DFT results

Within mBEEF, AlBP2 (space group R3m) (at 8 GPa) is found to have a calculated band gap of 0.74 eV. monoclinic AlNbO<sub>4</sub> (space group C2/m) ((001) in-plane biaxial strain of +2%, no out-of-plane cell relaxation) was studied in r²SCAN, where its calculated band gap equals 3.97 eV. Within LDA, MnWF6 (space group R-3) is found to have a calculated band gap of 0.00 eV. Within GGA-PBEsol, Mg<sub>3</sub>Se<sub>2</sub>Te (space group Imm2) is found to have a calculated band gap of 1.96 eV. Within HSEsol, the Ta-W-Cu compound Ta<sub>3</sub>W<sub>2</sub>Cu (space group P4/mmm) is found to have a calculated band gap of 0.00 eV. Mo3SSe5 (space group P3m1) was studied in HSE, where its calculated band gap equals 0.00 eV. 3R-CuInO<sub>2</sub> was studied in DD-r2SCANH, where its calculated band gap equals 2.24 eV. Within HSE, the Sc-Mo compound ScMo<sub>5</sub> (space group C2/m) (pressurized to 12 GPa) is found to have a calculated band gap of 0.00 eV. ScInGa<sub>2</sub>N<sub>4</sub> (scandium indium gallium nitride) (space group C2/m) was studied in GGA-PBEsol, where its calculated band gap equals 1.54 eV. Fr3HBr2 (space group P-3m1) was studied in HSE, where its calculated band gap equals 3.46 eV. Within HSE, the Nb-Mo compound NbMo (space group Imma) is found to have a calculated band gap of 0.00 eV. CaBr<sub>2</sub>Cl<sub>2</sub> (space group P-1) was studied in r2SCAN+D4, where its calculated band gap equals 2.66 eV. Within M05-2X, BaAgSb (barium silver antimonide) (space group P6<sub>3</sub>/mmc) is found to have a calculated band gap of 2.64 eV. Al<sub>5</sub>AsSb<sub>4</sub> (space group R3m) (under biaxial strain of -1.6% in the (0001) plane) was studied in HSE, where its calculated band gap equals 1.15 eV. Within PBEsol+SOC, Ba<sub>3</sub>RhO<sub>6</sub> (barium rhodium oxide) (space group C2/m) (remark: not the ground state) is found to have a calculated band gap of 0.00 eV. Within r²SCAN, Cs<sub>2</sub>Ni<sub>3</sub>Se<sub>4</sub> (cesium nickel selenide) (space group Fmmm) is found to have a calculated band gap of 0.83 eV. VRuAs (vanadium ruthenium arsenide) (space group F-43m) was studied in HSE, where its calculated band gap equals 1.16 eV. CO<sub>2</sub> (space group Pa-3) was studied in DD-r2SCANH, where its calculated band gap equals 12.23 eV. Within HSE, WP<sub>2</sub> (tungsten phosphide) (space group C2/m) (+3% strain along the [100] axis, no transverse cell relaxation) is found to have a calculated band gap of 0.00 eV. In the lab, unstrained WP2 (Cmc21) shows a band gap of 0 eV (a metal, no gap). InGaAs2 (space group Pmn21) was studied in r²SCAN, where its calculated band gap equals 0.30 eV. When Ga0.5In0.5As (alloy) is measured, the band gap is 0.8 eV (polycrystal, 100 K, direct, n = 5e16 to 2.5e18 cm-3, photoconductivity). Within GW (G0W0 from PBEsol), Ba4Sn3O10 (space group I4/mmm) is found to have a calculated band gap of 2.94 eV. NaCaAs (sodium calcium arsenide) (space group F-43m) was studied in LDA, where its calculated band gap equals 1.75 eV. Ta2AuZn (space group Cmm2) was studied in HSE, where its calculated band gap equals 0.00 eV. HgZn<sub>3</sub>Se<sub>2</sub>Te<sub>2</sub> (space group Cm) was studied in HSE, where its calculated band gap equals 0.97 eV. InGeS<sub>3</sub> (space group C2/m) (under biaxial strain of -3% in the (001) plane) was studied in HISS, where its calculated band gap equals 2.36 eV. MgRuAl (space group Pmmm) was studied in HISS, where its calculated band gap equals 0.00 eV. Within rev-vdW-DF2, the Hf-Ni compound HfNi<sub>5</sub> (space group Cmmm) (under biaxial strain of +3% in the (100) plane) is found to have a calculated band gap of 0.00 eV. Within GW (G0W0 from PBEsol), SbN9 (space group R-3) (at 6 GPa) is found to have a calculated band gap of 3.57 eV. Within r²SCAN, LaNi<sub>2</sub>SbC (space group Cmcm) is found to have a calculated band gap of 0.00 eV. Within LDA, MgZn<sub>3</sub>S<sub>3</sub>Se (space group R3m) (cell parameters taken from CdZn<sub>3</sub>S<sub>3</sub>Se) is found to have a calculated band gap of 1.72 eV. Within HSE, Mg<sub>3</sub>GeTe<sub>4</sub> (space group I-42m) is found to have a calculated band gap of 1.59 eV. CdZn3SeTe3 (space group R3m) was studied in HSE, where its calculated band gap equals 1.81 eV.